First-principles data

TiO2 (#194) (at 4 GPa) was studied in LAK, where its V/N equals 23.8 Å³/atom. In the lab, TiO2 (P42/mnm) at ambient pressure shows a volume of 10.41 Å³/atom (diffraction).